formula & space group & system & theory & result & lab value \\
\hline
chalcopyrite AgInSe2 & I-42d & on the r2SCAN+rVV10 structure & G0W0@HSE06 & calculated direct band gap 1.37 eV & band gap 1.24 eV (chalcopyrite, direct) \\
LuCuS2 & P3m1 & - & GW (G0W0@r2SCAN) & calculated direct band gap 3.10 eV; calculated SOC-corrected band gap 2.58 eV; calculated spin-orbit-corrected direct band-gap energy 3.09 eV & - \\
BaO$_6$SrTi$_2$ & Fm-3m & with r2SCAN cell and atomic positions & G0W0@PBE & calculated direct band gap 3.35 eV & BaO6SrTi2 (alloy, Pm-3m): smallest direct gap 3.96 eV (film, optical transmittance) \\
GaNi$_2$SbZr$_2$ & I-42d & - & GW (G0W0@r2SCAN) & calculated direct band gap 0.80 eV; calculated SOC-corrected band gap 0.80 eV; calculated spin-orbit-corrected direct band-gap energy 0.80 eV & - \\
FrVS3 & P-1 & - & HSE06 & calculated direct band gap 1.61 eV; calculated SOC-corrected band gap 1.61 eV & - \\
Ba$_3$N$_3$Np$_2$O$_4$ & P-1 & - & r²SCAN & calculated direct band gap 1.10 eV & - \\
wittichenite BiCu$_3$S$_3$ & - & with r2SCAN cell and atomic positions & G0W0@r2SCAN, plus r2SCAN's shift by spin-orbit coupling & calculated direct band gap 1.32 eV & BiCu3S3 (P212121): smallest direct gap 1.18 eV (film, 80 K, optical absorption onset) \\
Cr$_4$CsSe$_8$V & P-1 & - & r²SCAN & calculated direct band gap 0.40 eV & - \\